Calculated properties

At the r²SCAN+U level, orthorhombic Fe2O3 (ferric oxide) (No. 74) (element: O, face: (0 0 1)) shows a surface oxygen vacancy formation energy of 0.77 eV.
According to r²SCAN+rVV10, the (001) surface of KScPt3 (P4mm) has a surface energy σ of 0.18 J/m^2.
At the r²SCAN+rVV10 level, triclinic Zr2Si2Te3Se4 (No. 2) shows a formation enthalpy of -0.86 eV atom⁻¹.
According to r²SCAN+rVV10, tetragonal NaInTe2 (No. 122) has a density ρ of 4.39 g/cm^3, an energy above the lowest-energy combination of other phases of 23 meV atom⁻¹ and a cohesive energy (E_coh) of 2.90 eV atom⁻¹.
According to DFT-r2SCAN, orthorhombic Ti3Sn7O20 (No. 65) has a density ρ of 6.18 g/cm^3, an energy above the lowest-energy combination of other phases of 30 meV atom⁻¹ and a cohesive energy (E_coh) of 5.37 eV atom⁻¹.
According to r²SCAN+rVV10, the (101) surface of orthorhombic NaCuSnTe2 (No. 62) has an ionisation energy of 3.78 eV.
According to DFT-r2SCAN, CaBi2O6 (P-31m) has a r2SCAN electronic dielectric constant of 4.30.
According to DFT-r2SCAN, monoclinic YAgF4 (No. 8) has a density ρ of 5.89 g/cm^3, an energy above the lowest-energy combination of other phases of -5 meV atom⁻¹ and a cohesive energy (E_coh) of 5.11 eV atom⁻¹.
At the r²SCAN+rVV10 level, tetragonal RbMnAs (No. 129) shows a maximum atomic magnetic moment μ_max of 4.10 Bohr magnetons, a μ_0M_s of 0.00 T and a ferromagnetic stabilization energy relative to the lowest competing magnetic order of -350 meV per magnetic atom. Experiment gives it an ordered moment of 4.05 μB (for Mn, at 10.6 K, by neutron diffraction).
According to DFT-r2SCAN, the (112) surface of Ti2Ru4SnSi (P4/mmm) has a surface energy σ of 2.35 J/m^2.
At the DFT-r2SCAN level, monoclinic Ba2Gd3Bi3TeO13 (No. 12) shows a calculated bandgap of 1.56 eV.
According to DFT-r2SCAN, orthorhombic Ba6Cu4Sc3InO10Se4 (No. 38) has a mean atomic volume of 17.5 Å³/atom.
At the r²SCAN+rVV10 level, neutral V_Te in cubic Na2HgTe (No. 225) (tellurium chemical potential at its upper limit) shows a formation energy E_f of 3.16 eV.
At the DFT-PBEsol level, Ca2ThB6C6 (Pbam) shows a density ρ of 4.70 g/cm^3, an energy above the lowest-energy combination of other phases of -2 meV atom⁻¹ and a DOS at E_F of 0.15 per eV per atom.
According to DFT-r2SCAN, Ni3Ga3Al (Ia-3d) has a density ρ of 7.54 g/cm^3, an energy above the lowest-energy combination of other phases of 24 meV atom⁻¹, a cohesive energy (E_coh) of 4.20 eV atom⁻¹ and a DOS at E_F of 0.38 per eV per atom.
According to DFT-r2SCAN, orthorhombic NbVN3 (No. 63) has a formation enthalpy of -1.02 eV atom⁻¹.
At the r²SCAN+D4 level, tetragonal LaTa2W2O11Cl2 (No. 139) (remark: the magnetic order is undecided) shows a magnetic moment of 0.03 μB/atom.
According to r²SCAN+U+rVV10, tetragonal V2O5 (vanadium pentoxide) (No. 84) has a mean atomic volume of 11.1 Å³/atom. In the lab, V2O5 (Pmmn) shows a volume of 12.65 Å³/atom (diffraction).
According to DFT-r2SCAN, triclinic Sc6V24C25 (No. 1) has a formation enthalpy of -0.65 eV atom⁻¹.
According to DFT-HSE06, Cs2Ge2SiO7 (Pmn21) has a calculated direct band gap of 4.89 eV.
According to DFT-r2SCAN, MnCo3Al2 (P4/mmm) has an incompressibility of 184 GPa.
According to HSE06+D3, triclinic BaIn2SiSe2S4 (No. 1) has a formation enthalpy of -1.12 eV atom⁻¹.
At the DFT-r2SCAN level, rhombohedral Sc2NSe (No. 166) shows a magnetic moment of 0.00 μB/atom.
According to DFT-r2SCAN, HfZr11Si6 (Fmm2) has a mean atomic volume of 19.3 Å³/atom.
At the RPBE level, the (0001) surface of rhombohedral Pt2Nb4N3 (No. 166) (slab: large) shows an E_ad of H using RPBE of -0.14 eV, a RPBE E_ad(OH) of 0.47 eV and a relative adsorption energy E_ad(H) − E_ad(OH) at the RPBE level of -0.61 eV.
At the DFT-r2SCAN level, the (001) surface of tetragonal FeRh (iron rhodium) (No. 129) shows a WF of 4.27 eV.
At the DFT-HSE06 level, rock-salt magnesium telluride shows a formation enthalpy of -0.97 eV atom⁻¹. Experimentally, MgTe (wurtzite, P63mc) has a formation enthalpy of -209.3 kJ/mol, or -1.085 eV/atom (298 K).
According to DFT-r2SCAN, Cs5Nb12O32 (C2/m) has a density ρ of 4.53 g/cm^3, an energy above the lowest-energy combination of other phases of 40 meV atom⁻¹, a cohesive energy (E_coh) of 6.31 eV atom⁻¹ and a DOS at E_F of 0.10 per eV per atom.
At the r²SCAN+rVV10 level, the (001) surface of orthorhombic Sr5Bi2Sb2 (No. 64) shows an ionisation energy of 2.84 eV.
At the DFT-r2SCAN level, orthorhombic Ti3Hg2B4 (No. 71) shows a density ρ of 8.74 g/cm^3, an energy above the lowest-energy combination of other phases of 113 meV atom⁻¹, a cohesive energy (E_coh) of 5.07 eV atom⁻¹ and a DOS at E_F of 0.34 per eV per atom.
At the r²SCAN+rVV10 level, WC-type HfS (P-6m2) shows a formation enthalpy of -1.74 eV atom⁻¹.
According to DFT-r2SCAN, Lu4Zr3O12 (P-1) has a density ρ of 7.95 g/cm^3, an energy above the lowest-energy combination of other phases of -20 meV atom⁻¹ and a cohesive energy (E_coh) of 7.39 eV atom⁻¹.